Calculated properties

When FeNiSi$_{4}$ (P4/mmm) is calculated with PBE, the ΔH$_{f}$ is -0.37 eV per atom. When C$_{2}$GePb$_{3}$ (P3m1) (at 2 GPa) is calculated with PBEsol, the density of states within about 0.2 eV of the Fermi energy is 0.216 states/eV per atom. We ran r²SCAN on SSe$_{2}$Zn$_{3}$ (Immm) and found that its crystal density is 5.951 g/cm3, its mean nearest-neighbour distance is 2.573 angstrom, its cell parameter a is 3.688 angstrom, its cell length b is 5.246 angstrom, its cell length c is 11.14 angstrom and its mean distance d$_{avg}$ of the 6 nearest atoms from the Zn site is 2.620 angstrom. When AgCu$_{2}$Ni (R3m) (uniaxial strain ∥ [0001]: +1%) is calculated with EAM (force field), the E$_{strain}$ is 0.611 meV per atom and the tension-positive uniaxial stress is 1.485 GPa. We ran r²SCAN on CdPbS$_{2}$ (P3m1) (at 1 GPa) and found that its average electron effective mass is 0.42 m0. We ran r²SCAN on ordered AlP$_{0.5}$Sb$_{0.5}$ (P3m1) and found that its V/N is 24.7 Å^3/atom. We ran PET-OMat-S (machine-learned potential) on Mg$_{3}$PbS$_{4}$ (Pm$\bar{3}$m) and found that its VRH shear modulus G is 40.26 GPa, its Young's modulus (Voigt–Reuss–Hill average) is 99.86 GPa, its single-crystal elastic constant C11 is 134.1 GPa, its single-crystal elastic constant C12 is 28.98 GPa and its single-crystal elastic constant C44 is 33.66 GPa. When Co$_{6}$Ga$_{6}$Mg (P6/mmm) is calculated with PET-OMat-S (machine-learned potential), the V/N is 13.4 Å^3/atom. We ran PBE on AgFe$_{4}$InO$_{8}$ (F$\bar{4}$3m) (remark: not the ground state; doubtful) and found that its magnetic moment is 1.27 μB per atom. When ordered Sc$_{0.75}$Ga$_{0.25}$N (P4/mmm) (cell parameters taken from Sc$_{3}$InN$_{4}$) is calculated with PBE, the VRH shear modulus G is 113.0 GPa, the Young's modulus (Voigt–Reuss–Hill average) is 269.4 GPa, the single-crystal elastic constant C11 is 336.4 GPa, the single-crystal elastic constant C12 is 15.66 GPa and the single-crystal elastic constant C13 is 97.25 GPa. When FeMn$_{2}$Pd$_{3}$ (Pmmm) is calculated with PBE (remark: not the ground state; doubtful: it includes the strain energy of another functional's geometry), the ΔH$_{f}$ is -0.07 eV per atom. Experiment gives unstrained TaN (P-62m) a volume of 11.34 Å³/atom (diffraction). When ε-tantalum(III) nitride (P$\bar{6}$2m) ((0001) biaxial strain, ε = +2%) is calculated with PBEsol, the V/N is 11.5 Å^3/atom. We ran LDA on Fe$_{6}$GeZn (P2/m) and found that its ΔH$_{f}$ is 0.06 eV per atom. We ran PBE+U on AgCuMn$_{2}$O$_{4}$ (P6$_{3}$/mmc) and found that its cell parameter a is 3.139 angstrom and its cell length c is 23.78 angstrom. We ran SevenNet-0 (machine-learned potential) on ordered ScIn$_{0.5}$Ga$_{0.5}$O$_{3}$ (R32) (R32 chemical order, 0% hetero-pairs) and found that its ΔH$_{f}$ is -2.62 eV per atom. Measurements on unstrained LaSe (Fm-3m) find a bulk modulus of 74 GPa (powder, synchrotron X-ray diffraction in a diamond anvil cell). We ran PBEsol on LaSe (Fm-3m) (on the lattice of LaTe) and found that its compression modulus is 30 GPa.